Computed values

Mo₃WTe₈ [Pmm2, orthorhombic] | GW (G0W0 from PBE) | theoretical lowest direct band-gap energy E_dir: 1.074 eV
NbTaS₃Se [P3m1, trigonal], -0.8% biaxial strain in the (0001) plane | optB88-vdW | N(E) within ~0.2 eV of E_F: 0.839 states/eV per atom
In3PAsSb [Cm] | SevenNet-0 (machine-learned potential) | mean atomic volume: 30.6 A^3/atom
In3GaN3As [Pm], -1.2% uniaxial strain along [100] | GFN1-xTB (tight binding) | energy relative to the unstrained structure: 0.738 meV/atom | axial stress under uniaxial loading (tensile positive): -1.171 GPa
B2 NbRu [Pm-3m, cubic] | DFT-PBE | mean atomic volume: 16.0 A^3/atom; vs experimental value: volume 16.14 Å³/atom (diffraction)
Zr3HfO8 [I-42m] | DFT-PBE (remark: doubtful: it includes the strain energy of another functional's geometry) | energy per atom referenced to the P-4m2 atomic arrangement: -0.727 meV/atom
InAlN₂ [Cm, monoclinic], -0.75% biaxial strain in the (001) plane | PET-MAD-S 1.6 (machine-learned potential) | mean atomic volume: 12.7 A^3/atom
InNaO₂ [P4mm, tetragonal], on the lattice of CuInO2 | DFT-PBE (remark: doubtful) | mean bond length between the Na site and its 4 nearest neighbours: 2.392 Å
ZrBi₂PbO₆ [R32, rhombohedral] | DFT-HSE06 | theoretical band-gap energy: 1.82 eV
C15 W₂Hf | DFT-r2SCAN | lowest Γ-point phonon frequency excluding acoustic modes (imaginary reported as negative): 133.6 cm^-1
SnRbCsI₆ [F-43m, cubic] | DFT-PBEsol | mean atomic volume: 42.3 A^3/atom
NbTaAl₂O₈ [Cm, monoclinic], -4.5% uniaxial strain along [010] | DFT-PBEsol | energy relative to the unstrained structure: 23.25 meV/atom | axial stress under uniaxial loading (tensile positive): -13.78 GPa
BiSH [P4/nmm, tetragonal] | LDA (VWN) | conduction-band effective mass: 0.15 m₀
VNaO₂S [P4/mmm, tetragonal], on the lattice of NaTaO2S | DFT-PBEsol | lowest Γ-point phonon frequency excluding acoustic modes (imaginary reported as negative): -580.6 cm^-1
Cd₂SeTe [P3m1, trigonal], +3% biaxial strain in the (0001) plane | PET-MAD-S 1.6 (machine-learned potential) (remark: without LO-TO splitting) | maximum zone-center phonon frequency (no LO-TO splitting): 164 cm^-1
ZrHfN₂ [P4/mmm, tetragonal], +1.6% biaxial strain in the (001) plane | DFT-PBEsol | N(E) within ~0.2 eV of E_F: 0.316 states/eV per atom | average v_F: 9.947 10⁵ m/s | energy relative to the unstrained structure: 10.92 meV/atom | avg. in-plane stress (+ = tension): 9.421 GPa
Ge₃Si₁₃ [Cm, monoclinic], +2% uniaxial strain along [100], other dimensions held | PBE0@PBE | theoretical band-gap energy: 1.63 eV
Pb3ZrPtO7 [I4mm] | DFT-r2SCAN | theoretical band-gap energy: 0.00 eV
tetragonal BaC₂ | DFT-PBE | ε(0): 12.1
Sc₂PbB₂O₇ [R32, rhombohedral] | DFT-PBE (remark: doubtful) | directionally averaged hole effective mass (harmonic mean): 7.349 m₀
NbP [I4₁md, tetragonal], -3% biaxial strain in the (100) plane | PET-MAD-S 1.6+D3(BJ) (machine-learned potential) | energy relative to the unstrained structure: 26.58 meV/atom | avg. in-plane stress (+ = tension): -9.363 GPa
Na2TaBiO6 [P4/mmm], +2% uniaxial strain along [100], other dimensions held | DFT-PBEsol | theoretical band-gap energy: 0.00 eV
Zn₃Cd₅S₇Se [R3m, rhombohedral] | PBE+D3 | E_form: -0.78 eV atom⁻¹
Ni₂Pt₂SiGe₃ [Pm, monoclinic] | DFT-PBEsol | mean bond length between the Pt site and its 10 nearest neighbours: 2.674 Å